Simulation summary

PBEsol predicts that Al2Si2O7 (space group C2/m) has an electron effective mass m* of 0.41 m0.

PBEsol gives Sc3ZnC (space group P63/m) (on the lattice of Sc3ZnO) a phonon-limited basal-plane resistivity at 300 K of 116.4 μΩ cm, a ρph(300 K) along c of 61.43 μΩ cm, an EPC constant λ of 0.664 and an electron MFP at 300 K of 2.018 nm.

r²SCAN gives rhombohedral Be2 Cd1 Se4 Zn1 (space group R3m, No. 160) (remark: without LO-TO splitting) a highest Γ-point phonon frequency of 551 1/cm.

PET-MAD-S 1.6 (machine-learned potential) predicts that trigonal C1 N1 Ta2 V2 (space group P-3m1, No. 164) (remark: without LO-TO splitting) has a highest Γ-point phonon frequency of 651 1/cm.

r²SCAN gives orthorhombic Cu3 Se2 Ta1 Te2 (space group Cmm2, No. 35) a lattice constant a of 8.148 Å, a lattice constant b of 8.351 Å, a unit-cell parameter c of 5.800 Å, a calculated density of 6.604 g/cm³ and a nearest-neighbor distance averaged over all atoms of 2.485 Å.

PBEsol gives hexagonal C1 Mo2 Si2 (space group P6_3/mmc, No. 194) a frequency of the lowest Γ-point optical mode (negative values denote imaginary frequencies) of 49.86 1/cm, a phonon-limited basal-plane resistivity at 300 K of 26.78 μΩ cm, a ρph(300 K) along c of 54.93 μΩ cm, an EPC constant λ of 0.806 and an electron MFP at 300 K of 3.466 nm.

r²SCAN+rVV10 gives trigonal S3 Se2 Te1 Zr3 (space group P3m1, No. 156) a frequency of the lowest Γ-point optical mode (negative values denote imaginary frequencies) of 21.68 1/cm.

HSE06 predicts that orthorhombic Al2 Ba1 S2 Se2 (space group Cccm, No. 66) has a calculated energy gap of 4.31 eV.

PET-MAD-S 1.6 (machine-learned potential) gives trigonal C1 Nb1 Sn1 W1 (space group P-3m1, No. 164) an elastic constant C44 of 88.64 GPa, a Poisson's ratio (Voigt–Reuss–Hill average) of 0.291, a vL (polycrystal) of 4.896 km s⁻¹, a vt (polycrystal) of 2.656 km s⁻¹ and a Debye temperature derived from elastic moduli of 355.8 K.

r²SCAN predicts that Sr2Fe2OSe2F2 (space group I4/mmm) (at 8 GPa) has a volume change of -8.960 %.

PBEsol predicts that hexagonal As2 Au1 Ba2 In1 (space group P-6m2, No. 187) has a ΔEf of -0.75 eV atom⁻¹.

HSEsol gives V3Cu (space group Cmmm) (at 5 GPa) a calculated energy gap of 0.00 eV.

PBEsol gives tetragonal Br1 O2 P1 Pb1 (space group I4mm, No. 107) an electron effective mass m* of 0.53 m0.

mBEEF predicts that orthorhombic Pb1 Y1 (space group Cmcm, No. 63) has an electronic density of states near the Fermi level (within about 0.2 eV) of 0.557 states/eV per atom and an avg. Fermi velocity vF of 4.938 10⁵ m/s.

r²SCAN+D3(BJ) gives rhombohedral Hg1 Mg1 S2 (space group R-3m, No. 166) ((0001)-plane biaxial strain: +1%) a strain energy of 1.154 meV atom⁻¹ and a mean biaxial stress (tension positive) of 0.768 GPa.

r²SCAN+D3(BJ) gives tetragonal Na1 O4 Rb2 Tc1 (space group I-4, No. 82) a frequency of the lowest Γ-point optical mode (negative values denote imaginary frequencies) of 70.86 1/cm.

r²SCAN predicts that tetragonal Br2 Cl1 In1 Mg1 (space group P4/mmm, No. 123) (+1% uniaxial deformation along [110]) has a V/N of 28.0 A^3/atom.

AFQMC gives SrSe2 (space group C2/c) an E_coh of 3.848 eV atom⁻¹.

PBEsol gives ThTlInF6 (space group P-6) a calculated direct gap Eg,dir of 2.503 eV.

SevenNet-0+D3(BJ) (machine-learned potential) gives Bi3AsSe6 (space group R3m) (+1% biaxial strain in the (0001) plane) a frequency of the lowest Γ-point optical mode (negative values denote imaginary frequencies) of -55.49 1/cm.

In the lab, MgPbF6 (R-3) shows a volume of 13.88 Å³/atom (diffraction). r²SCAN+rVV10+SOC predicts that MgPbF6 (space group Fm-3m) has a V/N of 16.3 A^3/atom.

PBEsol predicts that rhombohedral B1 Cl2 K1 Mg2 O3 (space group R32, No. 155) has a Debye temperature derived from elastic moduli of 325.8 K.

PBE0 predicts that rhombohedral B1 Br2 Mg1 O3 Rb1 Zn1 (space group R3, No. 146) has an elastic constant C33 of 31.69 GPa, an elastic constant C44 of 6.66 GPa, a Poisson's ratio (Voigt–Reuss–Hill average) of 0.319, a vL (polycrystal) of 4.118 km s⁻¹, a vt (polycrystal) of 2.123 km s⁻¹ and a Debye temperature derived from elastic moduli of 245.0 K.

revTPSS predicts that orthorhombic Au4 Rb4 S1 Se2 Te1 (space group Imm2, No. 44) (at 2 gigapascals) has a calculated energy gap of 1.83 eV.

MS2 predicts that ZrAuAl (space group F-43m) has a calculated direct gap Eg,dir of 0.500 eV.

r²SCAN gives Al2NP (space group Pmn21) (+1% biaxial strain in the (001) plane) a frequency of the lowest Γ-point optical mode (negative values denote imaginary frequencies) of 109.1 1/cm, an average κL at 300 K of 32.62 W/m·K and a Tr(κL)/3 at 300 K with zero isotopic mass variance of 32.62 W/m·K.

Experimentally, Cu2O (Pn-3m) has a band gap of 2.2 eV (0 K). HSE06 predicts that cuprite cuprous oxide has a calculated energy gap of 2.07 eV.

PET-MAD-S 1.6 (machine-learned potential) predicts that orthorhombic Hf5 Mo1 (space group Cmmm, No. 65) has a V/N of 21.1 A^3/atom.

evGW0@PBEsol predicts that Tl2In2BrCl5 (space group P1) has a calculated energy gap of 3.23 eV.

r²SCAN gives tetragonal Al1 Ca2 Sr1 (space group P4mm, No. 99) an electronic density of states near the Fermi level (within about 0.2 eV) of 0.748 states/eV per atom, an avg. Fermi velocity vF of 4.116 10⁵ m/s, a polarization-averaged intraband plasma energy of 3.643 eV, a ħω_p,ab of 3.523 eV, an intraband plasma energy for polarisation parallel to the c axis of 3.870 eV and a product of resistivity and electron mean free path, averaged over directions of 18.75 10⁻¹⁶ Ω m².

HSE06 predicts that tetragonal Al1 Ti1 Zr2 (space group P4/mmm, No. 123) (keeping the MgZr2Ti lattice) has a calculated energy gap of 0.00 eV.

HSE06+BSE gives Na3SeO4H (space group P-43m) a binding energy of the lowest Q = 0 exciton of 0.971 eV, an E_opt (first bright exciton) of 3.236 eV and a RI at 589 nm (incl. excitons) of 1.903.